First-principles data

According to GGA-PBE, LiCu2P2 in I4/mmm (+2.4% strain applied along the [001] axis) has a N(E) within ~0.2 eV of EF of 0.195 states/eV per atom and an E_strained − E_unstrained of 3.973 meV/atom.
According to DFT-LDA, Zn2Al2S5 in P-3m1 has an enthalpy of formation of -0.93 eV/atom.
According to DFT-LDA, SrHfP2 in R-3m has an enthalpy of formation of -1.27 eV/atom.
At the GGA-PBE level, Ba2TiTaO6 in P4/mmm shows a bulk modulus of 164 GPa.
According to MACE-MPA-0 (machine-learned potential), double perovskite Cs2AgInF6 in Fm-3m (+3% uniaxial strain along [001], other dimensions held) has an E_strained − E_unstrained of 1.984 meV/atom and a uniaxial stress (tension positive) of 0.990 GPa.
At the GGA-PBEsol level, MnP-type palladium monosilicide (biaxially strained by +1.5% in the (010) plane) shows a volume per atom of 14.6 Å^3/atom. As measured, unstrained PdSi (Pnma) has a volume of 14.65 Å³/atom (diffraction).
At the GGA-PBEsol level, Ba2YTaF12 in C222 shows a volume per atom of 15.3 Å^3/atom.
According to r²SCAN, CdHgZnTe3 in P3m1 (remark: doubtful: it includes the strain energy of another functional's geometry) has an enthalpy of formation of -0.43 eV/atom.
At the GGA-PBE level, ferroelectric lithium metatantalate in R3c (biaxially strained by +2.4% in the (0001) plane) shows a calculated direct gap Eg,dir of 3.647 eV. In experiments on unstrained LiTaO3 (R3c), the smallest direct gap is 4.9 eV (298 K).
At the GGA-PBEsol level, Cd2HgS2Se in P3m1 ((0001) plane strained biaxially by +1.6%, remaining dimensions unchanged) (remark: doubtful: the gap is so narrow that the bands may be crossed or inverted) shows a calculated direct gap Eg,dir of 0.061 eV.
According to rSCAN, a nanosheet of NbSnS2Se2 has a N(E) within ~0.2 eV of EF of 0.404 states/eV per atom.
According to GGA-PBEsol, α-PbO2-type tin(IV) oxide (-0.75% strain applied along the [100] axis) has an E_strained − E_unstrained of 0.313 meV/atom and a uniaxial stress (tension positive) of -1.002 GPa.
According to r²SCAN+rVV10, BN in P-6m2 (+4.5% biaxial strain in the (0001) plane) (remark: without LO-TO splitting) has a highest phonon wavenumber at q = 0 (without LO–TO splitting) of 1133 cm-1. As measured, unstrained BN (hexagonal, AA' stacking, P63/mmc) has a highest zone-centre phonon of 1366 cm⁻¹ (Raman spectroscopy).
At the GGA-PBEsol level, a nanosheet of ZrTiSe4 (remark: doubtful: the k-mesh, or the interpolation on it, may be too coarse) shows an electron work function of 5.31 eV.
At the GGA-PBEsol level, FePtNi2 in F-43m (remark: doubtful: a missing or small moment may come from starting with too little spin, or none) shows a unit-cell parameter a of 5.724 Å, a density of 13.04 g/cm^3 and a mean NN distance of 2.479 Å.
At the SevenNet-0+D3(BJ) (machine-learned potential) level, sodium lanthanum titanate (NaLaTi2O6) in Amm2 (biaxially strained by +2.4% in the (010) plane) shows an E_strained − E_unstrained of 12.04 meV/atom and a half-trace of the in-plane stress tensor (compression negative) of 6.451 GPa.
According to PET-MAD-S 1.6 (machine-learned potential), orthorhombic iron tetraboride (biaxially strained by -1.6% in the (100) plane) has a volume per atom of 6.9 Å^3/atom. As measured, unstrained FeB4 (Pnnm) has a volume of 7.28 Å³/atom (diffraction).
At the HSE level, Sb3AsSe3 in R3m (-2.4% strain applied along the [1-100] axis) shows a calculated Eg of 1.19 eV.
According to GGA-PBEsol, HfTiO4 in Pnc2 (+1.2% biaxial strain in the (001) plane) (remark: doubtful) has an average electron effective mass of 1.93 mₑ.
According to GGA-PBE, AlCoNi in P3m1 (same cell size and shape as FeCoNi) has a mean NN distance of 2.426 Å and a mean bond length between the Al site and its 8 nearest neighbours of 2.436 Å.
According to GGA-PBE, InGaO3 in R-3 (-0.8% strain applied along the [1-100] axis) has a calculated direct gap Eg,dir of 1.712 eV. As measured, unstrained InGaO3 (β-Ga2O3 type, C2/m) has a band gap of 3.3 eV (approximate).
At the PW91 level, aluminium nitride (AlN) shows an average electron effective mass of 0.30 mₑ.
At the GFN1-xTB (tight binding) level, zinc-blende carborundum shows an average electron effective mass of 0.43 mₑ. As measured, SiC (F-43m) has an electron mass of 0.345 m_e (cubic, average mass at X valley).
According to GGA-PBE, alpha-quartz silicon(IV) oxide in P3221 (+2% strain applied along the [0001] axis) (remark: doubtful) has a hole effective mass (harmonic mean over directions) of 3.566 mₑ.